First-principles data

L12 TaCo3 in Pm-3m; r²SCAN; D(E) averaged from about 0.4 eV below to about 0.4 eV above E_F: 0.829 states/eV per atom
CoPt(001) surface in C2/m, 8.8 Å slab; GGA-PBEsol; D(E) averaged from about 0.2 eV below to about 0.2 eV above E_F: 1.240 states/eV per atom; spin polarisation of the electronic states near the Fermi level: -69.77 %; largest local spin magnetic moment μ_spin: 1.953 μ_B
CrSi2-type TaGe2; PET-MAD-S 1.6 (machine-learned potential); cell volume per atom: 15.9 Å³/atom [observed: volume 15.79 Å³/atom (diffraction)]
InSbTe3 in P-1, Ge at the In position (GeIn), substituted fraction x = 1/6; PBE+D3(BJ) (remark: doubtful); D(E) averaged from about 0.4 eV below to about 0.4 eV above E_F: 0.303 states/eV per atom
CsMn2P2 in I4/mmm, neutral P vacancy defect (VP), 25-atom host supercell; GGA-PBEsol; D(E) averaged from about 0.4 eV below to about 0.4 eV above E_F: 0.669 states/eV per atom; spin polarisation of the electronic states near the Fermi level: -51.67 %; net magnetic moment of the simulation cell (spin only): 19.91 μ_B; largest local spin magnetic moment μ_spin: 2.332 μ_B
MgZn2O3, (010)-oriented film, approximately 15 Å thick, {110} in cubic notation; r²SCAN; electron affinity: 4.32 eV
Zr2S2SeTe, neutral S vacancy (site 1 of 2) in a sheet, 36-atom cell; BLYP; work function φ: 4.43 eV
Ag(001) surface, 10.1 Å slab; GGA-PBEsol; D(E) averaged from about 0.2 eV below to about 0.2 eV above E_F: 0.257 states/eV per atom